When a two-dimensional (2D) nanosheet of CdSe$_2$Sn (ε$_{xx}$ = +3%, other strain components zero, x ∥ shortest lattice vector) is calculated with DFT (PBE) (remark: doubtful), the electron affinity is 4.34 eV. We ran DFT (PBE) on Na2Ti3Cl8 (R-3m) and found that its volume is 23.8 Å³ per atom. Measurements on it find a volume of 24.20 Å³/atom (diffraction). When RbClF2 (R-3m) is calculated with PET-MAD-S 1.6 (machine-learned potential), the elastic constant C44 is 13.67 GPa, the Poisson's ratio (Hill average) is 0.286, the longitudinal speed of sound in a polycrystal is 3.470 km/s, the transverse speed of sound in a polycrystal is 1.901 km/s and the elastic Debye temperature is 236.4 K. When Mn3Ni5 (Im-3m) is calculated with rSCAN, the net magnetic moment is 1.82 μB per atom. When CsCl-type RuZr is calculated with PBE+SOC, the density of states within about 0.2 eV of the Fermi level is 0.301 states/eV per atom and the mean Fermi velocity is 6.388 10⁵ m/s. We ran DFT (PBE) on matlockite-type ClLaO ((100)-plane biaxial strain: +4.5%) and found that its energy relative to the unstrained cell is 24.67 meV/atom and its mean in-plane stress, positive in tension is 4.126 GPa. When Ge$_2$PbSi (P3m1) (with the lattice vectors of SnSiGe$_2$) is calculated with DFT (PBE), the density of states within about 0.2 eV of the Fermi level is 0.206 states/eV per atom and the mean Fermi velocity is 4.134 10⁵ m/s. We ran DFT (PBEsol) on C$_4$Mo$_3$Ti (C2/m) and found that its shortest distance from Mo to its first shell of neighbours is 2.124 Å and its longest distance from Mo to its first shell of neighbours is 2.190 Å. We ran DFT (r2SCAN) on AsCo (Pnma) and found that its density of states within about 0.2 eV of the Fermi level is 0.606 states/eV per atom, its shear modulus (Hill average) is 90.88 GPa, its Young's modulus (Hill average) is 231.5 GPa, its Poisson's ratio (Hill average) is 0.274, its longitudinal speed of sound in a polycrystal is 5.862 km/s and its transverse speed of sound in a polycrystal is 3.272 km/s. When low cristobalite (O$_2$Si) is calculated with DFT (r2SCAN), the calculated band gap is 6.34 eV. In the lab, O2Si (amorphous) shows a band gap of 8.9 eV (approximate). When rock-salt CGe ((001)-plane biaxial strain: +3%) is calculated with PET-OMat-S (machine-learned potential), the energy relative to the unstrained cell is 17.41 meV/atom and the mean in-plane stress, positive in tension is 8.214 GPa. When TiPtTe4 (P2/m) (at 2 GPa) is calculated with PBE+D3(BJ), the volume is 24.5 Å³ per atom.